Task: estimate the r2SCAN result for Sc3IrGaAl2Ge2 [Amm2].
Answer: volume 17.4 Å³/atom

In the lab, unstrained TiS2 (C2/m) shows a volume of 39.12 Å³/atom (diffraction).
Task: estimate the PBEsol result for cubic TiS2 (-2.25% biaxial strain in the (110) plane).
Answer: volume 18.0 Å³/atom

Q: What does PET-OMat-S (machine-learned potential) give for Al2B5N6P [R3m]?
A: The volume is 8.1 Å³/atom.

Q: What does Stillinger-Weber (force field) give for CdZn2Se2S [Cc]?
A: The volume is 23.4 Å³/atom.

Q: What does MACE-MPA-0 (machine-learned potential) give for Lu2Pt2Al [C2/m]?
A: The volume is 20.0 Å³/atom.

Task: estimate the PBEsol result for Y4RuCo [I422].
Answer: volume 22.9 Å³/atom

Q: What does r2SCAN give for V6MoRh [Cmmm]?
A: The volume is 13.5 Å³/atom.

Task: estimate the r2SCAN result for Lu6As2PSb3 [C2/m].
Answer: volume 25.0 Å³/atom

Task: estimate the r2SCAN result for Ga4Al2AsP5 [Cm].
Answer: volume 20.7 Å³/atom

Task: estimate the r2SCAN+D3(BJ) result for La2AsTe [P4/mmm].
Answer: volume 31.5 Å³/atom

Task: estimate the HSE06 result for Rh2AuAl [P4/mmm].
Answer: volume 14.5 Å³/atom

Q: What does HSE06 give for ZrTi4VN6 [R3]?
A: The volume is 9.6 Å³/atom.

Q: What does PBEsol give for Ti2TaPd [P4/mmm]?
A: The volume is 16.0 Å³/atom.

Task: estimate the r2SCAN result for Y2Zn6Sn [P-3m1].
Answer: volume 18.6 Å³/atom

Q: What does rVV10 give for Sn2S3Se [C2/m]?
A: The volume is 25.0 Å³/atom.

Task: estimate the PBEsol result for GaBNP [P3m1] (-2.4% biaxial strain in the (0001) plane).
Answer: volume 11.2 Å³/atom

Q: What does SOGGA11 give for In2AlGaN3Sb [Pm]?
A: The volume is 17.0 Å³/atom.

Task: estimate the r2SCAN result for ScRhCu2 [I4/mmm].
Answer: volume 13.9 Å³/atom

Task: estimate the MACE-MPA-0 (machine-learned potential) result for LuTiAl6 [P4/mmm].
Answer: volume 17.0 Å³/atom

Task: estimate the PET-OMat-S (machine-learned potential) result for In4AlPAs4 [Imm2].
Answer: volume 27.6 Å³/atom

Q: What does SevenNet-l3i5 (machine-learned potential) give for CuHg2GaSe4 [I-4]?
A: The volume is 26.5 Å³/atom.

Q: What does r2SCAN give for TiNiCuAl [F-43m] (at 4 GPa)?
A: The volume is 12.6 Å³/atom.

Q: What does rev-vdW-DF2 give for Hg3ZnSeTe3 [Pmm2]?
A: The volume is 33.4 Å³/atom.

Experiment gives HfGe2 (Cmcm) a volume of 18.03 Å³/atom (diffraction).
Task: estimate the r2SCAN result for HfGe2 [Cmcm].
Answer: volume 17.8 Å³/atom

Q: What does PBEsol give for HfAu6Ga [P4/mmm]?
A: The volume is 17.4 Å³/atom.

Q: What does rVV10 give for WV3S8 [P-6m2]?
A: The volume is 18.1 Å³/atom.

Task: estimate the PET-OMAD-S (machine-learned potential) result for Mo2AsP [Pmc21].
Answer: volume 15.0 Å³/atom

Q: What does PBEsol give for Hf2SnSb3 [P-4m2]?
A: The volume is 23.2 Å³/atom.

In the lab, NbSe2 (R3m) shows a volume of 21.62 Å³/atom (diffraction).
Task: estimate the r2SCAN+rVV10 result for 3R-NbSe2 [R3m].
Answer: volume 22.4 Å³/atom

Q: What does AM05 give for Cd2SeS [P-4m2] (1 + 1 superlattice)?
A: The volume is 26.8 Å³/atom.

Experimentally, MoB2 (P6/mmm) at ambient pressure has a volume of 8.14 Å³/atom (diffraction).
Q: What does HSE12s give for beta-MoB2 (at 2.5 GPa)?
A: The volume is 8.9 Å³/atom.

Task: estimate the rVV10 result for Sn3GeS2Se6 [P3m1] (+1.2% uniaxial strain along [1-100]).
Answer: volume 25.4 Å³/atom